formula & space group & system & theory & remark & result & lab value \\
\hline
CrFe3Ge8 & C222 & - & DFT-LDA & - & volume per atom 13.5 A^3/atom & - \\
Cu2Co3Ni3 & R-3m & - & GGA-PBEsol & - & net spin moment 0.83 μB/atom & - \\
Ru4GeSi3 & R3 & under uniaxial strain of +1.5% in the [0001] direction & HSE06@PBE & doubtful: the step to a band edge, which was taken from another method's bands, may not hold here & theoretical E_gap 0.25 eV & - \\
MgZnF4 & Cmmm & biaxially strained by -0.75% in the (001) plane & HSE06@PBE & - & theoretical direct band gap 7.819 eV & - \\
TaNb3O8 & Cmmm & under uniaxial strain of +0.5% in the [001] direction & GGA-PBEsol & - & volume per atom 11.7 A^3/atom & - \\
kesterite copper zinc tin sulfide & - & - & GGA-PBE & - & volume per atom 20.5 A^3/atom & volume 20.02 Å³/atom (293 K, diffraction) \\
SnSe2 & - & sheet & GGA-PBEsol & - & theoretical E_gap 0.73 eV & - \\
Rb4Pd3Ni3S8 & C2 & biaxially strained by -1% in the (001) plane & HSE & - & theoretical E_gap 2.26 eV & - \\
Ga3Al & I4/mmm & at 4 GPa & GGA-PBE & - & average DOS within approximately ±0.2 eV of the Fermi level 0.401 states/eV per atom; avg. Fermi velocity vF 14.62 10⁵ m/s & - \\
Nowotny–Juza LiMgAs & - & under uniaxial strain of +0.75% in the [001] direction & PBE+D2 & - & theoretical E_gap 1.31 eV & - \\
Nd2Os5Co12 & R-3m & - & GGA-PBE & - & cell parameter a 8.564 angstrom; lattice constant c 12.66 angstrom & - \\
Co2OS & P-6m2 & - & PW91 & doubtful & average DOS within approximately ±0.2 eV of the Fermi level 0.574 states/eV per atom & - \\
WMoTe4 & P-6m2 & -1.5% biaxial strain in the (0001) plane & rev-vdW-DF2 & - & (0001) out-of-plane strain 0.765 % & - \\
ruthenium aluminide (RuAl) & P2_13 & - & DFT-LDA & - & average DOS within approximately ±0.2 eV of the Fermi level 0.744 states/eV per atom & - \\
In3Ga2Al3N8 & P3m1 & - & GGA-PBE & - & theoretical E_gap 0.52 eV & - \\
LiF & F-43m & at 6 GPa & GW (G₀W₀@PBE) & - & theoretical E_gap 12.66 eV & LiF (Fm-3m) at ambient pressure: band gap 14.0 eV (approximate value) \\
InCu3O2 & R-3m & - & GGA-PBE & - & formation energy per atom -0.39 eV/atom & - \\
CuIn2Al3O8 & Cm & biaxially strained by +1.6% in the (001) plane & GGA-PBE & - & volume per atom 11.6 A^3/atom & - \\
RuCoAl & I4mm & - & PET-OMat-S (machine-learned potential) & - & softest optical mode frequency at q = 0 (negative if unstable) 201.3 cm⁻¹ & - \\
Hf2ZrTiO8 & C2/m & biaxially strained by -0.75% in the (001) plane & PET-OMAD-S+D3(BJ) (machine-learned potential) & - & strain energy Es 1.267 meV per atom; direction-averaged in-plane stress σip (positive for tension) -2.328 GPa & - \\
NbWMo2Se8 & Imm2 & - & GFN1-xTB (tight binding) & - & volume per atom 18.9 A^3/atom & - \\
WMo & Cmmm & biaxially strained by -1.5% in the (010) plane & PET-OMAD-S (machine-learned potential) & - & strain energy Es 9.448 meV per atom; direction-averaged in-plane stress σip (positive for tension) -6.732 GPa & - \\
SiSn & Pmma & - & PET-MAD-S 1.6 (machine-learned potential) & without LO-TO splitting & maximum zone-center phonon frequency (no LO-TO splitting) 428 cm⁻¹ & - \\
Hf4TaN5 & I4/mmm & - & GGA-PBE & - & calculated density 13.96 g/cm³; mean NN distance 2.241 angstrom; cell parameter a 3.187 angstrom; lattice constant c 22.59 angstrom; mean distance between the tantalum site and the 6 closest atoms 2.256 angstrom & - \\